Computed values

[DFT-PBE] B2 nickel monoaluminide: bulk modulus = 161 GPa [measured: bulk modulus 166 GPa]
[HSEsol] chalcopyrite CdSnAs2 (I-42d): bulk modulus = 60 GPa
[optB86b-vdW] α-chromic oxide: lattice constant a = 4.898 Å, lattice constant c = 13.753 Å [measured: a = 4.954, c = 13.584 Å (hexagonal)]
[CAM-B3LYP] orthorhombic RbCuZrSe₃ (Cmcm), geometry optimized at the r²SCAN+rVV10 level: calculated band gap = 3.52 eV [measured: band gap 0.95 eV (diffuse reflectance)]